Computed values

HSE predicts that monoclinic Ag4CdSi2Te7 (No. 5) has a computed band gap of 1.17 eV. r2SCANh gives rhombohedral Sn3GeS4 (No. 146) a computed band gap of 2.23 eV. In experiments on Ge0.25Sn0.75S (Pnma), the band gap is 1.27 eV (nanostructure, diffuse reflectance). HSE gives orthorhombic SrLa2Se2S2 (No. 43) a computed band gap of 2.70 eV. HSE predicts that tetragonal CuAlSi2P4 (No. 121) has a computed band gap of 1.28 eV. HSE predicts that Ag2InGaTe3Se (P1) has a computed band gap of 1.07 eV. DD-RSH-CAM with spin-orbit coupling predicts that CuBe2BS4 (I-4) has a computed band gap of 3.49 eV. HSE predicts that trigonal Se3S (No. 152) has a computed band gap of 2.23 eV. HSE gives tetragonal Zn3Se2Cl2 (No. 115) a computed band gap of 3.20 eV. HSE predicts that monoclinic BiB3O6 (No. 4) has a computed band gap of 5.52 eV. As measured, BiB3O6 (C2) has a band gap of 4.55 eV (single crystal). r²SCAN gives monoclinic YMnNbO6 (No. 8) a computed band gap of 1.48 eV. G0W0 with spin-orbit coupling predicts that orthorhombic SnGe3O8 (No. 71) has a computed band gap of 3.88 eV. r²SCAN predicts that rhombohedral YZrCoNiSb2 (No. 160) has a computed band gap of 0.85 eV.